wurtzite CdS; rSCAN; calculated band-gap energy: 1.4 eV [measured: band gap 2.58 eV (at 1.3 K)]